Calculated properties

Mn2NiO8 [P-3], spins up-up-down | mTASK | largest spin moment on one atom 1.511 μB
β-Mn2V2O7 [C2/m], -2.4% biaxial strain in the (001) plane | PBEsol+U | largest spin moment on one atom 3.986 μB | energy relative to the unstrained cell 6.122 meV/atom | mean in-plane stress, positive in tension -3.295 GPa [measured: unstrained Mn2V2O7 (alpha, triclinic, P-1): ordered moment = 5.19 μB (single crystal, for Mn, 4 K, single-crystal neutron diffraction refinement)]
fluorite neptunia | HSE | largest spin moment on one atom 2.699 μB
VPbS3 [Cmc2_1], spins ferromagnetic | r²SCAN | largest spin moment on one atom 1.006 μB
Na2MnF6 [P-31m], spins ferromagnetic | r²SCAN | largest spin moment on one atom 2.575 μB
CrCs2ClBr5 [I4mm], spins alternating (101) planes | r²SCAN (remark: doubtful: the cells may differ in a second way, such as a distortion that only some of them made, so their differences needn't come from the stated change) | largest spin moment on one atom 2.963 μB | energy relative to the ferromagnetic start 7.57 meV per Cr atom
NiTiO3 (nickel titanium trioxide) [R32], R32 order with 88% unlike pairs | PBEsol+U (remark: not the ground state) | largest spin moment on one atom 1.692 μB [measured: NiTiO3 (R-3): ordered moment = 2.25 μB (powder, for Ni, neutron diffraction)]
MnScCl5 [C2/c], spins up-up-down-down | LDA+U (remark: doubtful: it relaxed to a cell whose proportions differ from the given one's by over 8%) | largest spin moment on one atom 4.514 μB | energy relative to the parallel start -1.053 meV per Mn atom
CsCrSO6 [P312], spins up-up-down | HSE | largest spin moment on one atom 1.215 μB | energy relative to the parallel start -3.533 meV per Cr atom
Ni2ZnBr6 [P-31m] | DD-r²SCANH | largest spin moment on one atom 1.625 μB
SrNiO3 (strontium nickelate) [Pm-3m] | HSE12s (remark: doubtful) | largest spin moment on one atom 1.310 μB
CoSb2O6 (cobalt(II) antimonate) [P-31m] | PBEsol+SOC | largest spin moment on one atom 2.609 μB | largest orbital moment on one atom, in size 0.165 μB [measured: CoSb2O6 (P42/mnm): ordered moment = 3.3 μB (for Co, give or take 0.2, extrapolated to 0 K, by neutron diffraction)]